First-principles data

* MnNbP2 (space group P-3m1): WC D(E) averaged from about 0.2 eV below to about 0.2 eV above E$_F$ 0.571 states/eV per atom, mean Fermi speed 3.146 10⁵ m/s, spin polarisation in the vicinity of the Fermi level -14.24 %, maximum local spin moment 2.080 Bohr magnetons
* NaSbO$_3$ (space group Cmcm): MACE-MPA-0 (machine-learned potential) ΔE$_f$ -1.71 eV per atom
* KCsHCl (space group P4mm): GW (G0W0 from PBE) calculated smallest direct gap 5.601 eV
* Mn$_2$BiYO$_6$ (space group R3): PBE+U volume 13.2 A^3/atom
* CuCa$_2$O$_2$Br$_2$, nanosheet: r²SCAN E$_{vac}$ − E$_F$ 5.57 eV
* WZn$_2$GeO$_6$ (space group R3): GGA-PBEsol density ρ 6.763 g/cc, average nearest-neighbor distance ⟨d$_{NN}$⟩ 1.904 Å, lattice parameter along the a axis 5.292 Å, lattice parameter c 14.67 Å, average nearest-neighbor distance at the 6-coordinate W site 1.966 Å
* Mo$_2$SSe$_3$, nanosheet, uniaxial ε = +1.6% along the shortest lattice translation: r²SCAN (remark: doubtful) conduction band minimum below the vacuum level 3.85 eV
* Pd3Nb2S8 (space group Pbam), on the lattice of Pd3Nb2Se8: BLYP (remark: doubtful: a control may not isolate what it is meant to, or may not be quite as described) calculated bandgap energy 0.69 eV
* HfBa$_4$O$_6$ (space group R-3c), under uniaxial strain of +1.5% in the [0001] direction: GGA-PBEsol lattice parameter along the a axis 10.28 Å, lattice parameter c 13.04 Å, density ρ 6.873 g/cc, average nearest-neighbor distance ⟨d$_{NN}$⟩ 2.349 Å, minimum first-shell distance around Hf 2.117 Å, largest Hf–ligand distance in the first coordination shell 2.117 Å
* BiNbLi$_2$O$_6$ (space group R-3), under uniaxial strain of +3% in the [0001] direction: MS2 calculated smallest direct gap 1.860 eV
* Al$_5$Mo (space group P6$_3$22): r²SCAN D(E) averaged from about 0.4 eV below to about 0.4 eV above E$_F$ 0.173 states/eV per atom
* In4O4SeS (space group P-6m2), +1% biaxial strain in the (0001) plane: GGA-PBEsol volume 15.3 A^3/atom
* 2H-TaS2 (space group P63/mmc): LDA (remark: doubtful: it includes the strain energy of another functional's geometry) ΔE$_f$ -1.23 eV per atom [measured: formation enthalpy = -354 kJ/mol, or -1.223 eV/atom (powder, Kubaschewski's thermochemical tables)]
* SiO2 (space group Pccn), +1% biaxial strain in the (100) plane: non-SCC DFTB (tight binding) strain energy per atom 1.661 meV per atom, ⟨σ$_∥$⟩ (tension positive) 2.043 GPa
* RbF (space group P63/mmc): HSE06@PBE calculated bandgap energy 6.84 eV [measured: RbF (rock salt, Fm-3m): band gap = 10.3 eV (mostly low-temperature values)]
* TiSi$_2$O$_6$ (space group C222), with the lattice vectors of GeSi$_2$O$_6$: LDA calculated bandgap energy 4.56 eV
* WRbO$_3$ (space group Pm-3m): GGA-PBEsol (remark: without LO-TO splitting) highest-frequency Γ mode without LO–TO splitting 565 cm-1
* InScN2 (space group P3m1): WC (remark: doubtful) reciprocal of the direction-averaged inverse hole effective mass 0.539 mₑ
* Pt: r²SCAN volume 15.4 A^3/atom [measured: volume = 15.09 Å³/atom (diffraction)]
* BiAgK$_2$ (space group Cmcm): HSE06@PBE calculated bandgap energy 1.18 eV
* InLi$_5$P (space group P4/mmm), with the lattice vectors of Pd$_5$InP: GGA-PBEsol calculated bandgap energy 0.00 eV
* Al$_4$MoTi (space group Amm2): PET-MAD-S 1.6 (machine-learned potential) incompressibility 119 GPa
* Y2ScInN4 (space group R-3m), +2% biaxial strain in the (10-10) plane: GGA-PBE (remark: doubtful) electron effective mass m* 0.39 mₑ
* Fe$_2$LiNaO$_4$ (space group P2/m): MACE-MPA-0 (machine-learned potential) incompressibility 125 GPa